Simulation summary

LuSF (P4/nmm) was studied in r2SCAN meta-GGA, where its theoretical band gap equals 1.8 eV.
Ag2O3 (silver(III) oxide) (Fdd2) (+2.25% shear strain between [010] and [001]) was studied in HSE06 hybrid DFT, where its theoretical band gap equals 1.9 eV.
HfIn2Br2I4 (C2/m) (+1.5% biaxial strain in the (100) plane) was studied in HSE06 hybrid DFT, where its theoretical band gap equals 2.9 eV.
Hg2CdTe3 (P-3m1) was studied in DFT (PBEsol), where its theoretical band gap equals 0.0 eV.
CdSnP2 (cadmium tin phosphide) (P-4m2) was studied in BLYP, where its theoretical band gap equals 0.0 eV. As measured, CdSnP2 (chalcopyrite, I-42d) has a band gap of 1.17 eV (direct, lowest interband transition A).
Within DFT (PBEsol), cubic cadmium sulfide (F-43m) is found to have a theoretical band gap of 1.0 eV. As measured, it has a band gap of 2.4 eV (zincblende, 300 K, direct).
Within r²SCANh, Ga2MgSSe3 (P1) (+2% uniaxial strain along [001], other dimensions held) is found to have a theoretical band gap of 3.1 eV.
Within LDA (VWN), InWBa2O6 (Fm-3m) is found to have a theoretical band gap of 0.0 eV.
Nb5Se4 (I4/m) (+2% biaxial strain in the (110) plane) was studied in WC, where its theoretical band gap equals 0.0 eV. In experiments on unstrained Nb5Se4 (I4/m), the band gap is 0 eV (a metal, no gap).
Within rVV10, C8H4N2S2 (P21/c) (at 4 GPa) is found to have a theoretical band gap of 2.5 eV.
Within PBEsol+DMFT, AlTi2C MAX phase (P63/mmc) (+4.5% biaxial strain in the (10-10) plane, other dimensions held) is found to have a theoretical band gap of 0.0 eV. Experiment gives unstrained AlTi2C (MAX phase, P63/mmc) a band gap of 0 eV (a metal, no gap).
Within DFT-LDA, MnP-type zirconium monotelluride (Pnma) (at 1 GPa) is found to have a theoretical band gap of 0.0 eV.
Within v2-sregTM, Ni2Rh5 (I4/mmm) (at 6 GPa) is found to have a theoretical band gap of 0.0 eV.
Within rev-vdW-DF2, MnGeSe4 (P2/m) (no spin) is found to have a theoretical band gap of 0.0 eV.
Within DFT-LDA, HfAgF6 (I4/mmm) is found to have a theoretical band gap of 0.0 eV.
MoYN3 (Ama2) was studied in GW (G0W0 from r²SCAN), where its theoretical band gap equals 2.0 eV.
Within DFT (PBEsol), Ga2Pd4Mg3 (P-3m1) (-2.4% biaxial strain in the (0001) plane) is found to have a theoretical band gap of 0.0 eV.
Ni4MnCo (Pm) (on the lattice of CoPtNi4) was studied in DFT (PBEsol), where its theoretical band gap equals 0.0 eV.
Within vdW-DF-C09, BaRh3Zn2 (P6/mmm) (-3.6% biaxial strain in the (0001) plane) is found to have a theoretical band gap of 0.0 eV.
Cd3HgSe2Te2 (R3m) (-3% biaxial strain in the (10-10) plane, other dimensions held) was studied in DFT (PBEsol), where its theoretical band gap equals 0.0 eV.
Ni7CoB4 (Amm2) (+1% uniaxial strain along [001]) was studied in DFT (PBEsol), where its theoretical band gap equals 0.0 eV.
Al3Cu2NiZrSc2 (Amm2) (+0.75% biaxial strain in the (100) plane) was studied in r2SCAN meta-GGA, where its theoretical band gap equals 0.0 eV.
Within DFT (PBEsol), ZnBa2O2Cl2 (C2/m) (on the lattice of Sr2ZnO2Cl2) (remark: doubtful: two programs disagree under PBEsol) is found to have a theoretical band gap of 4.0 eV.
Within DFT (PBEsol), Zn3La2Si (Fmmm) is found to have a theoretical band gap of 0.0 eV.